Computed values

HSE run on Sc2CaSi2O8 (space group P-3c1) finished: calculated energy gap = 6.34 eV
PW91 run on SrZrO3 (strontium zirconium oxide) (space group P4mm) finished: calculated energy gap = 3.36 eV
rVV10 run on HfWSe4 (space group P3m1) finished: calculated energy gap = 0.00 eV
GW (G₀W₀@PBEsol) run on TiO2 (titania) (space group Pnma), -4.5% (001) biaxial strain finished: calculated energy gap = 5.06 eV; vs measured: unstrained TiO2 (phase not stated): band gap = 3.0 eV (bulk)
GW (G₀W₀@PBE) run on wurtzite zinc(II) oxide finished: calculated energy gap = 1.77 eV; vs measured: band gap = 3.37 eV (300 K)
GGA-PBE run on Pb4Zn4CoLu2 (space group Pmm2) finished: calculated energy gap = 0.00 eV
GGA-PBEsol run on Cd2SSe (space group P6_3mc) finished: calculated energy gap = 0.62 eV
PBE+D3(BJ) run on B2NP (space group Cmm2), under 4.5 GPa pressure finished: calculated energy gap = 0.00 eV
vdW-DF run on V2Hf3Se6Te4 (space group P3m1) finished: calculated energy gap = 0.00 eV
HSE06@PBE run on Cs2NaInCl6 (space group Fm-3m), +1.6% biaxial strain in the (001) plane finished: calculated energy gap = 4.51 eV; vs measured: unstrained Cs2NaInCl6 (Fm-3m): optical gap = 4.9 eV (powder, UV-vis absorption)
GGA-PBE run on CoFe7 (space group Cmmm), strained +1.2% in shear between [010] and [001] finished: calculated energy gap = 0.00 eV
GW (G₀W₀@LDA) run on stishovite (silicon dioxide) (space group P4_2/mnm) finished: calculated energy gap = 8.27 eV; vs measured: optical gap = 8.75 eV (single crystal, 290 K, optical absorption threshold)
LDA run on Nb3TaC2N2 (space group Cm) finished: calculated energy gap = 0.00 eV
PBE+D3(BJ) run on ZnSiAsSb (space group R3m), +1% biaxial strain in the (0001) plane, other dimensions held finished: calculated energy gap = 0.00 eV
LDA run on NiCoFe (space group I4mm), under 16 GPa pressure finished: calculated energy gap = 0.00 eV
GGA-PBE run on BaSi2 (space group P6/mmm), at 1 GPa finished: calculated energy gap = 0.00 eV; vs measured: BaSi2 (Pnma) at ambient pressure: band gap = 1.24 eV (diffuse reflectance)